First-principles data

CuAu-ordered Ga2PAs, under biaxial strain of -3% in the (001) plane, other dimensions fixed by DFT-r2SCAN → calculated VBM–CBM gap 1.35 eV; vs observed: unstrained GaP0.5As0.5 (alloy, F-43m): band gap = 2.05 eV
RhTe2 (No. 205) by DFT-HSE06 → calculated VBM–CBM gap 0.00 eV; vs observed: band gap = 0 eV (a metal, no gap)
CuAu-type InGaP2 by PBE0@PBE → calculated VBM–CBM gap 2.39 eV; vs observed: Ga0.5In0.5P (alloy, F-43m): band gap = 1.9 eV (298 K, direct, random alloy (disordered Ga/In))
delafossite CuInO2 by DFT (LDA) → calculated VBM–CBM gap 0.40 eV
RuRhAl2 (No. 123), superlattice with a 1 + 1 repeat by DFT-r2SCAN → calculated VBM–CBM gap 0.00 eV
1T-LiTiS2 (P-3m1), +0.8% biaxial strain in the (11-20) plane by DFT-r2SCAN → calculated VBM–CBM gap 0.00 eV
antiperovskite Rb3AuO by PBE0@PBE → calculated VBM–CBM gap 2.12 eV
zinc-blende AlP (No. 216) by PBE+D3 → calculated VBM–CBM gap 1.59 eV; vs observed: band gap = 2.5 eV (sphalerite, 298 K)